First-principles data

With r²SCANh, we obtain for MgZnTi2O6 [R3] a static dielectric constant of 20.6.
With r²SCAN+rVV10, we obtain for K4GeSe4 [Pnma] a static dielectric constant of 8.2.
Calculations on RaGe7N10 [Pc] with r2SCAN yield a static dielectric constant of 14.4.
With r²SCAN0, we obtain for Mg3V2O8 [Cmce] a static dielectric constant of 8.7. In experiments on it, the static permittivity is 9.59 (polycrystal, microwave measurement at 13.69 GHz).
With r²SCAN0, we obtain for YZrF7 [P2_1] a static dielectric constant of 7.3.
Calculations on MgMnGe2O6 [R3] with r²SCAN+U, with HSE06's ε∞ yield a static dielectric constant of 11.4.
Calculations on B4 ZnO with r2SCAN yield a static dielectric constant of 9.1. In the lab, ZnO (P63mc) shows a static permittivity of 8.33.
Calculations on K2W2O7 [P21/c] with r²SCANh yield a static dielectric constant of 16.2.
With r²SCAN0, we obtain for BaZnO2 [P3_121] a static dielectric constant of 12.5.
With HSE06, we obtain for Ca2MoO4 [Pbam] a static dielectric constant of 14.7.
Calculations on Zn3BeS4 [R3m] with r²SCANh yield a static dielectric constant of 8.2.
With r²SCAN0, we obtain for PdB2O4 [I-42d] a static dielectric constant of 5.6.
With r²SCAN+U+rVV10, with HSE06's ε∞, we obtain for Mn3WO6 [R-3] a static dielectric constant of 29.2.
Calculations on Ni2FeSbO6 [R3] with r²SCAN+U, with HSE06's ε∞ yield a static dielectric constant of 11.5.
With HSEsol, we obtain for ordered Cd0.2Zn0.8Se [I-4] a static dielectric constant of 9.1.
Calculations on Rb2PbO3 [Cmc2_1] with r²SCANh yield a static dielectric constant of 9.4.